DFT results

Formula & Space group & Case & Method & Remark & Result & experiment \\
\hline
Zn4S3Se & P3m1, no. 156 & - & SevenNet-l3i5 (machine-learned potential) & - & volume per atom 21.1 Å^3/atom & - \\
C7H3ClN2O2 & P-1 & at 3 GPa & r2SCAN+D3(BJ) & - & largest H–ligand distance in the first coordination shell 1.081 Å; change in cell volume -14.07 % & - \\
Fe5Ga4Si & P4/mmm, no. 123 & - & HSE & - & average DOS within approximately ±0.2 eV of the Fermi level 0.351 states/eV per atom; spin polarization P close to the Fermi level -32.13 %; largest on-site spin moment 2.728 μB & - \\
Y6C2N & C2/m, no. 12 & +3% biaxial (010) strain at constant perpendicular cell length & GGA-PBEsol & - & average DOS within approximately ±0.2 eV of the Fermi level 0.943 states/eV per atom; strain energy Es 18.48 meV per atom; avg. in-plane stress (+ = tension) 4.288 GPa & - \\
KCN & Cc, no. 9 & pressurized to 0.5 GPa & DD-PBE0 & - & calculated energy gap 10.04 eV & - \\
Ca2SOCl2 & C2, no. 5 & - & PBEsol+D3 & - & hole effective mass (harmonic mean over directions) 1.688 m0 & - \\
Sr2Ti2P2OF2 & I4/mmm & - & SevenNet-0 (machine-learned potential) & - & ΔEf -2.42 eV/atom & - \\
ScPtAuAl & F-43m, no. 216 & - & r2SCAN+D3(BJ)-ATM & - & volume per atom 16.6 Å^3/atom & - \\
GdCoPbSi2 & Aem2, no. 39 & - & PBEsol+U & - & magnetic moment per atom 1.41 μ_B/atom & - \\
W2Ir3Ni3 & P-6m2, no. 187 & - & SevenNet-l3i5 (machine-learned potential) & - & volume per atom 13.6 Å^3/atom & - \\
CrNi3Te4 & R3m, no. 160 & FM configuration & r²SCAN & - & average DOS within approximately ±0.4 eV of the Fermi level 0.708 states/eV per atom; spin polarization P close to the Fermi level 1.36 %; largest on-site spin moment 2.647 μB & - \\
TiPtGe & P4/nmm, no. 129 & biaxially strained by +1.5% in the (001) plane & GGA-PBEsol & - & average DOS within approximately ±0.2 eV of the Fermi level 0.361 states/eV per atom; strain energy Es 5.393 meV per atom; avg. in-plane stress (+ = tension) 3.184 GPa & - \\
TiSi & Pm-3m, no. 221 & - & HSE & - & volume per atom 14.7 Å^3/atom & - \\
CaRhF6 & R-3 & - & r²SCAN & - & volume per atom 14.3 Å^3/atom & - \\
LaCuO3 & Pm-3m & at 8 GPa & LDA & - & average DOS within approximately ±0.2 eV of the Fermi level 0.207 states/eV per atom & - \\
Hf3Ta3GeSi2 & P-62m & - & PET-OMat-S (machine-learned potential) & - & volume per atom 17.9 Å^3/atom & - \\
ZnGaAlS4 & I-4, no. 82 & pressurized to 2 GPa & GLLB-SC & - & conduction-band effective mass 0.32 m0 & - \\
FeTi2Si2 & C2/m, no. 12 & biaxially strained by -1% in the (001) plane & r²SCAN & - & largest Fe–ligand distance in the first coordination shell 2.308 Å; out-of-plane strain ε⊥ for the (001) orientation 0.560 % & - \\
Pb3ZnTe4 & R-3m, no. 166 & - & GFN1-xTB (tight binding) & - & lowest optical phonon frequency at Γ (imaginary shown as negative) 53.98 cm⁻¹ & - \\
C20H16Br2 & P-1, no. 2 & - & r2SCAN+D3(BJ) & doubtful: the cell isn't fully relaxed & calculated energy gap 3.25 eV & - \\
CdHg3MgSe5 & Imm2, no. 44 & - & r²SCAN & - & ρ_calc 6.537 g/cm^3; average nearest-neighbor distance ⟨dNN⟩ 2.642 Å; unit-cell parameter a 4.351 Å; lattice parameter b 4.351 Å; cell length c 30.42 Å; ⟨dNN⟩ (Mg site, 4-fold coordination) 2.578 Å & - \\
Ag2Mo2O7 & P-1 & -2% biaxial strain in the (100) plane & r²SCAN & - & calculated energy gap 1.65 eV & unstrained Ag2Mo2O7 (P-1): band gap = 2.63 eV (diffuse reflectance) \\
VCr2 & P21/m, no. 11 & in the unit cell of VMo2 & SCAN & - & average DOS within approximately ±0.2 eV of the Fermi level 0.915 states/eV per atom & - \\
Au2SnSb2 & R-3m & -1.5% biaxial strain in the (0001) plane & LDA & - & calculated energy gap 0.00 eV & - \\
Ni5Co2Pt4 & Cm, no. 8 & - & GGA-PBEsol & - & magnetic moment per atom 0.76 μ_B/atom & - \\
CsKH2Br4 & I422, no. 97 & - & HSE & - & calculated Eg^dir 5.496 eV & - \\
LaHfNO2 & Pmma, no. 51 & - & AM05 & - & calculated energy gap 1.28 eV & LaHfNO2 (Pnma): band gap = 3.35 eV \\
CrAu4 & I4/m & spins up-up-down & LDA & - & average DOS within approximately ±0.4 eV of the Fermi level 0.536 states/eV per atom; spin polarization P close to the Fermi level 12.08 %; largest on-site spin moment 3.303 μB; magnetic energy difference ΔE vs. the FM-start calculation -12.85 meV per Cr atom & CrAu4 (Au4X structure, I4/m): ordered moment = 3.2 μB (for Cr, literature magnetic measurement) \\
LiCaLuF6 & P3, no. 143 & - & PET-MAD-S 1.6 (machine-learned potential) & - & compression modulus 87 GPa & - \\
LaYAgAl & P4mm, no. 99 & - & SCAN & - & average DOS within approximately ±0.2 eV of the Fermi level 0.691 states/eV per atom; average band velocity magnitude at EF 3.371 10⁵ m/s & - \\
LaY2Zn6Al6 & Fmmm, no. 69 & - & r²SCAN & - & compression modulus 86 GPa & - \\
Rb2IrCl2Br4 & I4/mmm, no. 139 & - & MS-PBEl & - & average DOS within approximately ±0.2 eV of the Fermi level 0.698 states/eV per atom; spin polarization P close to the Fermi level -82.99 %; largest on-site spin moment 0.621 μB & - \\